First-principles data

| formula | space group | system | theory | remark | result | experiment |
|---|---|---|---|---|---|---|
| SrLaTa$_2$O$_3$N$_3$ | Pc, #7 | - | r2SCAN | - | magnetic moment per atom 0.00 μ_B/atom | - |
| Ti15Mo | P-6m2 | (0001) surface, slab: large | r2SCAN | - | H adsorption energy (r2SCAN) -1.45 eV; ΔE$_{ads}$(OH) at the r²SCAN level -3.238 eV; E$_{ads}$(H) − E$_{ads}$(OH) (r²SCAN) 1.78 eV | - |
| BaGa(BO$_3$)F$_2$ | P6$_3$/m, #176 | neutral O vacancy defect | r2SCAN | - | net magnetic moment of the vacancy supercell relative to the pristine supercell 0.00 μB | - |
| F48 Ga7 Ru1 Ti8 | #2 | - | r2SCAN+U | - | elastic shear modulus 31 GPa; E-modulus 68 GPa | - |
| KCuTe | P63/mmc | - | HSE06 | - | theoretical minimum direct band gap 1.74 eV; theoretical E$_{gap}$ with SO coupling 1.56 eV | - |
| CdIn$_4$Sb$_4$Se | R3m, #160 | - | HSE06 | - | theoretical minimum direct band gap 0.30 eV | - |
| Zr$_4$Cd$_2$O | C2/m, #12 | - | r2SCAN | - | ρ$_{calc}$ 7.40 g/cm³; ΔE vs. competing phases 53 meV/atom; E$_{coh}$ 4.84 eV/atom; DOS at the Fermi level 0.78 per eV per atom | - |
| CdSnBr$_4$ | C2/m, #12 | - | HSE06 | - | theoretical minimum direct band gap 3.42 eV | - |
| (0 0 1) Cu$_2$CdSnTe$_4$ surface | I-42m, #121 | - | BEEF-vdW, on RPBE's structures | relaxed again to a volume 9% larger than its try's | energy of adsorption E$_{ad}$ of hydrogen at the BEEF-vdW level 1.02 eV; energy of adsorption E$_{ad}$ of sulfur at the BEEF-vdW level 0.51 eV; E$_{ads}$(H) − E$_{ads}$(S) (BEEF-vdW) 0.52 eV | - |
| Bi$_2$Mg$_4$O$_9$ | P-3c1, #165 | - | DD-RSH-CAM with spin-orbit coupling | - | theoretical lowest direct band-to-band transition energy minus band gap in DD-RSH-CAM 0.00 eV | - |
| (0 1 0) Sc$_5$AsS$_4$ surface | Immm, #71 | - | r2SCAN | - | vacuum work function 2.85 eV | - |
| KNa$_2$Sb | Fm-3m, #225 | - | r2SCAN+rVV10 | - | compression modulus 22 GPa | - |
| LaRhZn | Pnma, #62 | - | r2SCAN | - | magnetic moment per atom 0.00 μ_B/atom | - |
| Gd2SnI2 | P-3m1 | - | r2SCAN+rVV10 | - | cell volume per atom 36.0 Å³ per atom | - |
| (10-11) Ir$_3$Si$_2$ surface | P-3m1, #164 | - | r2SCAN | - | specific surface energy 2.28 J m⁻² | - |
| Ti4SiBi2 | I4/mcm | - | r2SCAN | - | ρ$_{calc}$ 7.75 g/cm³; ΔE vs. competing phases -46 meV/atom; E$_{coh}$ 4.50 eV/atom; DOS at the Fermi level 0.94 per eV per atom | - |
| Sn$_8$Te$_7$Se | R3m, #160 | - | r2SCAN+rVV10 | - | ρ$_{calc}$ 6.34 g/cm³; ΔE vs. competing phases 10 meV/atom; E$_{coh}$ 3.30 eV/atom; DOS at the Fermi level 0.00 per eV per atom | - |
| vanadium metal | Pm-3n, #223 | - | r2SCAN | - | magnetic moment per atom 0.00 μ_B/atom | - |
| InSiAs | Imm2, #44 | Na interstitial defect | a hydrogen-like model (on r2SCAN+rVV10's band mass) | a hydrogen-like estimate | E$_C$ − E$_D$ 0.02 eV; deepest defect level measured from the nearest band edge 0.02 eV | - |
| LaMoO$_4$ | C2/c, #15 | - | HSE06 | - | theoretical minimum direct band gap 1.44 eV | - |
| Fe2SiO4 | Pnma | - | HSE06 | - | maximum local moment m$_{max}$ 3.49 μB; μ_0M_s 0.00 T; E(lowest non-FM order) − E(FM) -16 meV per magnetic atom | ordered moment 4.4 μB (single crystal, for Fe, single-crystal neutron diffraction) |
| Bi$_{16}$Ge$_{16}$RuTe$_{47}$ | P1, #1 | - | r2SCAN+rVV10 | - | cell volume per atom 33.4 Å³ per atom | - |
| Ta2GaC MAX phase | P63/mmc | - | r2SCAN | - | magnetic moment per atom 0.00 μ_B/atom | - |
| ZnGa$_2$SiSb$_4$ | I-42m, #121 | - | r2SCAN+rVV10 | - | formation energy per atom -0.10 eV/atom | - |